Computed values

In experiments on unstrained PtFe (P4/mmm), the ordered moment is 2.8 μB (for Fe). Within DFT-LDA, PtFe in Pm-3m (fixed CoFe cell) is found to have an electronic DOS in a window of about ±0.2 eV centered on the Fermi energy of 1.357 states/eV per atom, a Fermi velocity averaged over the Fermi surface of 3.765 10⁵ m/s, a spin polarisation in the vicinity of the Fermi level of -32.86 % and a maximum site-projected spin moment of 1.664 μB.

B1 germanium carbide was studied in WC, where its electronic DOS in a window of about ±0.2 eV centered on the Fermi energy equals 0.429 states/eV per atom and its Fermi velocity averaged over the Fermi surface equals 7.005 10⁵ m/s.

Within rev-vdW-DF2, NbPI in P-6m2 (fixed CrPI cell) is found to have an electronic DOS in a window of about ±0.2 eV centered on the Fermi energy of 0.890 states/eV per atom.

Within optB88-vdW, niobium(III) nitride in Fm-3m (remark: doubtful) is found to have an electronic DOS in a window of about ±0.2 eV centered on the Fermi energy of 0.472 states/eV per atom.

Sr2TiRuO6 in P4/mmm was studied in vdW-DF-cx, where its electronic DOS in a window of about ±0.2 eV centered on the Fermi energy equals 0.367 states/eV per atom.

Hg3Sb in Pmm2 (fixed Ag3Sb cell) was studied in GGA-PBEsol, where its electronic DOS in a window of about ±0.2 eV centered on the Fermi energy equals 0.401 states/eV per atom and its Fermi velocity averaged over the Fermi surface equals 9.933 10⁵ m/s.

Zr3Ag in Pm-3m was studied in r²SCAN, where its electronic DOS in a window of about ±0.2 eV centered on the Fermi energy equals 1.330 states/eV per atom and its Fermi velocity averaged over the Fermi surface equals 2.710 10⁵ m/s.

Si2CGe in P3m1 was studied in GGA-PBEsol, where its electronic DOS in a window of about ±0.2 eV centered on the Fermi energy equals 0.177 states/eV per atom.

CoPd2NiGe4 in Pm (-1% (001) biaxial strain) was studied in GGA-PBEsol, where its electronic DOS in a window of about ±0.2 eV centered on the Fermi energy equals 0.320 states/eV per atom, its E_strain equals 2.124 meV/atom and its avg. in-plane stress (+ = tension) equals -2.263 GPa.

rock-salt VC in Fm-3m was studied in r²SCAN, where its electronic DOS in a window of about ±0.2 eV centered on the Fermi energy equals 0.545 states/eV per atom and its Fermi velocity averaged over the Fermi surface equals 4.848 10⁵ m/s.

Within GGA-PBE, PtPd2Ni3Si3 in Pm (-2% biaxial strain in the (001) plane) is found to have an electronic DOS in a window of about ±0.2 eV centered on the Fermi energy of 0.220 states/eV per atom, an E_strain of 6.850 meV/atom and an avg. in-plane stress (+ = tension) of -4.102 GPa.

MgAlCH in P4/mmm (under uniaxial strain of -0.75% in the [110] direction) was studied in GGA-PBE, where its electronic DOS in a window of about ±0.2 eV centered on the Fermi energy equals 0.104 states/eV per atom.